First-principles data

| Formula | Space group | System | Method | Remark | Result | observed |
|---|---|---|---|---|---|---|
| monoclinic gadolinium borate | #15 | - | PBE+U | - | atomic volume 11.6 A^3/atom | volume 11.34 Å³/atom (293 K, diffraction) |
| trigonal AgCuCl$_{2}$ | #156 | at a pressure of 6 GPa | PBE+D4 | - | atomic volume 19.0 A^3/atom | - |
| tetragonal Fe$_{3}$CoMnNi | #99 | - | LDA | doubtful | net magnetic moment μ 0.53 μB per atom | - |
| ilmenite-type zinc metastannate | #148 | - | r2SCAN | - | compression modulus 170 GPa | - |
| MnNbP2 | P-3m1 | - | PET-OMat-S (machine-learned potential) | - | single-crystal elastic constant C44 169.0 GPa; Poisson's ratio (Voigt–Reuss–Hill average) 0.235; polycrystalline longitudinal elastic wave velocity v$_{l}$ 6.636 km/s; transverse wave speed c$_{T}$ in a polycrystalline solid 3.905 km/s; Debye temperature from elastic wave velocities 525.7 K | - |
| hexagonal GaBS$_{2}$ | #187 | +2.4% biaxial strain parallel to (0001) | rev-vdW-DF2 | - | cell parameter a 3.366 angstrom; cell parameter along the c axis 14.64 angstrom; ρ$_{calc}$ 3.345 g cm⁻³; mean distance to the closest neighbouring atom 2.100 angstrom; min. S–1NN distance 2.106 angstrom; maximum first-shell S–neighbour separation r$_{max}$ 2.285 angstrom | - |
| lead(II) oxide | - | 2D sheet, isotropic in-plane strain of +3% | r2SCAN+rVV10+SOC | - | EA 2.16 eV | - |
| germanium diselenide | - | 2D sheet, isotropic in-plane strain of +1.6% | HSE06 | - | EA 5.64 eV | - |
| hexagonal GdRe$_{6}$Sn$_{6}$ | #191 | - | PBE+U | - | formation energy from the elements 0.24 eV atom⁻¹ | - |
| tetragonal SnWO$_{5}$ | #107 | at a pressure of 20 GPa | HSE06@PBE | - | calculated minimum direct band gap 1.685 eV | - |
| hexagonal RuBNP | #187 | - | SCAN | - | calculated band-gap energy 0.00 eV | - |
| cubic bismuth trifluoride | #225 | - | HSE06@PBE | - | calculated minimum direct band gap 6.049 eV | - |
| tetragonal tungsten trisulfide | #130 | - | revTPSS | doubtful: it includes the strain energy of another functional's geometry | formation energy from the elements -0.21 eV atom⁻¹ | - |
| Y2Al2GeSi | C2/m | +3% biaxial strain in the (100) plane, other dimensions held | PBE | - | mean distance to the closest neighbouring atom 2.834 angstrom; min. Si–1NN distance 2.729 angstrom; maximum first-shell Si–neighbour separation r$_{max}$ 3.106 angstrom | - |
| fluorite-type AuIn$_{2}$ | - | - | LDA | - | density of states within about 0.2 eV of the Fermi energy 0.334 states/eV per atom; average Fermi velocity 11.77 10⁵ m/s; Voigt–Reuss–Hill shear modulus 21.60 GPa; Young's modulus (Voigt–Reuss–Hill average) 59.72 GPa; single-crystal elastic constant C11 108.5 GPa; single-crystal elastic constant C12 73.07 GPa | - |
| rhombohedral bismuth selenide | - | - | PET-OMat-S+D3(BJ) (machine-learned potential) | without LO-TO splitting | highest-frequency Γ mode without LO–TO splitting 178 cm^-1 | highest zone-centre phonon 174.5 cm⁻¹ (single crystal, Raman scattering) |